First-principles data

At the PBE+D3 level, FeLa4Sb2Se10 (space group Pbcm) (remark: D3 may have made this false) shows a calculated E_gap of 0.17 eV. According to an optimally tuned hybrid with spin-orbit coupling, PbLi2GeS4 (space group I-42m) (based on the r2SCAN crystal structure) has a calculated E_gap of 2.44 eV. In the lab, it shows a band gap of 2.41 eV (tetragonal). At the r²SCAN level, NdScO3 (neodymium scandate) (space group Pnma) (remark: 4f levels left out) shows a calculated E_gap of 4.91 eV. Experimentally, NdScO3 (Pnma) has an optical gap of 5.52 eV (extrapolated as a direct edge, at an unstated temperature, by spectroscopic ellipsometry, on a film). At the CAM-B3LYP level, Ag2NbS8P2 (space group Pnma) (based on the r2SCAN crystal structure) shows a calculated E_gap of 5.59 eV.